DFT results

Calculations on Au6MgCu7 (Amm2, orthorhombic) with PET-MAD-S 1.6 (machine-learned potential) yield a formation energy of -0.1 eV per atom.
Calculations on CdHgZnSe3 (Cm, monoclinic) with DFT-PBEsol yield a shear modulus (Hill average) of 18.26 GPa, a Young's modulus (Hill average) of 49.37 GPa, a Poisson's ratio (Hill average) of 0.352, a longitudinal speed of sound in a polycrystal of 3.508 km/s, a transverse speed of sound in a polycrystal of 1.678 km/s and an elastic Debye temperature of 189.0 K.
Calculations on ZrSe2 (P63mc) with LDA (VWN) yield a hole mass (harmonic mean over directions) of 0.244 m_e.
Calculations on the point defect Fe_Ga in V2GaC MAX phase (1 of 8 replaced) with DFT-r2SCAN yield a substitution energy of 1.0 eV.
With DFT-r2SCAN, we obtain for a (11-20) slab of SrRhF6 (R-3m, rhombohedral) (10.8 Å thick layer) a net magnetic moment of 0.1 μB per atom.
Calculations on the point defect Ge_P in Ag3PSe4 (Pmn21, orthorhombic) (1 of 4 replaced) with DFT-r2SCAN yield a substitution energy of -0.2 eV.
Calculations on Sc4CSn2 (I4/mmm, tetragonal) with DFT-HSE06 (remark: doubtful: it includes the strain energy of another functional's geometry) yield a formation energy of -0.9 eV per atom.
With DFT-PBEsol, we obtain for a (100) slab of HfZn8 (I4/mmm, tetragonal) (8.3 Å thick layer) a density of states within about 0.2 eV of the Fermi level of 0.386 states/eV per atom.
Calculations on ZrTi2V2N5 (I4/mmm, tetragonal) with SG4 yield a density of states within about 0.2 eV of the Fermi level of 0.576 states/eV per atom.
With DFT-HSE06, we obtain for a (010) slab of ordered Cd0.8Hg0.2Te (Cm, monoclinic) (6.9 Å thick layer) a calculated smallest direct gap of 2.039 eV. As measured, bulk Cd0.8Hg0.2Te (alloy, F-43m) has a band gap of 1.05 eV (300 K, optical transmission).
Calculations on a (100) slab of SrZn3 (Pmmn, orthorhombic) (8.6 Å thick layer) with DFT-r2SCAN yield a surface energy of 0.9 J/m².
Calculations on the neutral point defect Cu_i in K3InCl6 (R-3, rhombohedral) (periodic cell with 30 atoms) with TASK yield a net spin moment of the cell of 1 μB and a largest spin moment on one atom of 0.327 μB.